Simulation summary

- NaBaLaBr6 (space group P3, no. 143), +0.5% isotropic strain within the (0001) plane: HSE06 volume 31 Å³ per atom
- Pb4Se3Te (space group Cm, no. 8): MACE-MPA-0 (machine-learned potential) (remark: doubtful: the cells may differ in a second way, such as a distortion that only some of them made, so their differences needn't come from the stated change) volume 32 Å³ per atom
- InGa6As7 (space group R3m, no. 160): r2SCAN volume 24 Å³ per atom
- Hg3S2Se (space group P63mc, no. 186): Stillinger-Weber (force field) volume 26 Å³ per atom
- Ti3IrCo2 (space group P-3m1, no. 164), +1% strain applied along the [1-100] axis: MACE-MPA-0 (machine-learned potential) volume 14 Å³ per atom
- A15 V3Si (space group Pm-3n): r2SCAN volume 13 Å³ per atom; vs expt.: volume = 13.03 Å³/atom (diffraction)
- ZrCuGe2 (space group P4/nmm, no. 129): r2SCAN volume 16 Å³ per atom
- La3TiAl2O9 (space group P-3m1, no. 164), +1.5% isotropic strain within the (11-20) plane: MACE-MPA-0 (machine-learned potential) volume 12 Å³ per atom
- Pd4CuIn5 (space group P3m1, no. 156), -1% isotropic strain within the (0001) plane: PBEsol volume 18 Å³ per atom
- Ti3Pt3Ge2Si (space group Imm2, no. 44): r2SCAN volume 17 Å³ per atom
- Cs2PbCl2At2 (space group I4/mmm, no. 139): HSE06 volume 46 Å³ per atom
- CeIrAl4Ga2 (space group P4/mmm, no. 123), pressure: 6 GPa: PBEsol volume 17 Å³ per atom
- CuWS4 (space group P2/c, no. 13): PBEsol volume 17 Å³ per atom
- chalcopyrite AgAlSe2, -1% strain applied along the [001] axis: MACE-MPA-0 (machine-learned potential) volume 25 Å³ per atom; vs expt.: unstrained AgAlSe2 (I-42d): volume = 23.83 Å³/atom (diffraction)
- In4GaN5 (space group I4/m, no. 87), -0.8% strain applied along the [100] axis: MACE-MPA-0 (machine-learned potential) volume 12 Å³ per atom
- InAl7As7P (space group Cm, no. 8), pressure: 8 GPa: PBEsol volume 21 Å³ per atom
- Ti2VReS8 (space group Imm2, no. 44): HSE06+D3(BJ) volume 17 Å³ per atom
- CdHg2Zn2S5 (space group R3m, no. 160): SevenNet-l3i5 (machine-learned potential) volume 24 Å³ per atom
- CaLaFe4Si4 (space group P4/mmm, no. 123): PBEsol volume 15 Å³ per atom
- Ta5VCr2 (space group I4/mmm, no. 139), +4.5% isotropic strain within the (110) plane: HSE06 volume 17 Å³ per atom
- SrVNiAs2 (space group I-4m2, no. 119): PBEsol volume 19 Å³ per atom
- fluorite-type SiO2: PBEsol+D3(BJ) volume 8 Å³ per atom; vs expt.: SiO2 (P3221): volume = 12.55 Å³/atom (diffraction)
- PtTe2 (space group P-3m1), +1% biaxial strain in the (0001) plane: revTPSS volume 25 Å³ per atom; vs expt.: unstrained PtTe2 (P-3m1): volume = 24.43 Å³/atom (diffraction)
- Pd6TlSb (space group P4/mmm, no. 123): N12 volume 16 Å³ per atom
- C4H6O2 (space group Fdd2, no. 43): HSE06+D3 volume 9 Å³ per atom
- HgI (space group I4/mmm, no. 139), -3% isotropic strain within the (001) plane: rev-vdW-DF2 volume 34 Å³ per atom; vs expt.: unstrained HgI (I4/mmm): volume = 35.39 Å³/atom (diffraction)
- Zr2PdAuGa2 (space group P3m1), P3m1 order with 50% unlike pairs: PBEsol volume 17 Å³ per atom
- Sc5SeTe4 (space group R-3m): LDA volume 23 Å³ per atom
- YbPt (space group Pm-3m, no. 221): MS0 volume 19 Å³ per atom; vs expt.: YbPt (Pnma): volume = 20.63 Å³/atom (diffraction)
- Co2AgCu (space group Pmma, no. 51): EAM (force field) volume 13 Å³ per atom
- MgRh4Al3 (space group Cmmm, no. 65), +0.5% isotropic strain within the (001) plane: r2SCAN volume 14 Å³ per atom
- Al3GaBP5 (space group Cm, no. 8), +1% strain applied along the [001] axis: GFN1-xTB (tight binding) volume 20 Å³ per atom